{"compound": "AlCrO3", "space_group": "R32", "method": "r²SCAN+U", "calculated bandgap energy [eV]": 3.55}
{"compound": "Li5Cu3S4", "space_group": "P-43m", "method": "DD-r²SCANH with spin-orbit coupling", "calculated bandgap energy [eV]": 3.29}
{"compound": "LiOsO4", "space_group": "C2/m", "method": "HSE06 hybrid DFT", "calculated bandgap energy [eV]": 1.47}
{"compound": "Cr3FeB2", "space_group": "Fdd2", "method": "GGA-PBE", "calculated bandgap energy [eV]": 0.00}
{"compound": "NiTa2Se2S3", "space_group": "C2/m", "method": "HSE06 hybrid DFT", "calculated bandgap energy [eV]": 0.00}
{"compound": "Sm2Ta2O7Cl2", "space_group": "C2/m", "method": "r2SCAN meta-GGA", "remark": "4f levels left out", "calculated bandgap energy [eV]": 3.70}
{"compound": "KBaBi", "space_group": "P-62m", "method": "HSE06 hybrid DFT", "calculated bandgap energy [eV]": 0.78}
{"compound": "LaIrC2", "space_group": "Cc", "method": "r2SCAN meta-GGA", "calculated bandgap energy [eV]": 0.00}
{"compound": "YBeC4", "space_group": "I41/amd", "method": "r2SCAN meta-GGA", "calculated bandgap energy [eV]": 0.00}
{"compound": "Rb2NiAs2", "space_group": "Cmcm", "method": "HSE06 with spin-orbit coupling", "calculated bandgap energy [eV]": 1.55}
{"compound": "KCu2CrCl6", "space_group": "R-3", "method": "GGA-PBE", "calculated bandgap energy [eV]": 1.00}
{"compound": "Ca3CoFe8O16", "space_group": "R3m", "method": "HSE06 hybrid DFT", "calculated bandgap energy [eV]": 2.50}
{"compound": "CaZnOS", "space_group": "P6_3mc", "method": "r²SCANh", "calculated bandgap energy [eV]": 4.07, "observed": "band gap 4.27 eV (powder, diffuse reflectance)"}
{"compound": "LiInSiTe4", "space_group": "I-4", "method": "r²SCAN+rVV10", "calculated bandgap energy [eV]": 1.85}
{"compound": "Hg2GeF6", "space_group": "C2/m", "method": "PBE0", "calculated bandgap energy [eV]": 4.53}
{"compound": "Ni3CdN", "space_group": "Pm-3m", "method": "r2SCAN meta-GGA", "calculated bandgap energy [eV]": 0.00}
{"compound": "Mg4NiSiH4", "space_group": "P-42m", "method": "HSE06 hybrid DFT", "calculated bandgap energy [eV]": 0.00}
{"compound": "anatase TiO2", "method": "r²SCANh", "calculated bandgap energy [eV]": 3.40, "observed": "band gap 3.2 eV (anatase)"}
{"compound": "La3CI6", "space_group": "P-1", "method": "HSE06 hybrid DFT", "calculated bandgap energy [eV]": 1.08}
{"compound": "NaBe2N2", "space_group": "I4/mcm", "method": "HSE06 hybrid DFT", "calculated bandgap energy [eV]": 0.00}
{"compound": "Mg3PoSe2", "space_group": "Cmc2_1", "method": "r²SCAN+rVV10", "calculated bandgap energy [eV]": 1.94}
{"compound": "vacancy-ordered double perovskite Rb2HfCl6", "space_group": "Fm-3m", "method": "G0W0 with spin-orbit coupling", "calculated bandgap energy [eV]": 6.97}
{"compound": "MnRhO3", "space_group": "Cc", "method": "r²SCAN+U", "calculated bandgap energy [eV]": 0.00}
{"compound": "RbFe2Cl2F5", "space_group": "P4/mbm", "method": "HSE06 hybrid DFT", "calculated bandgap energy [eV]": 3.97}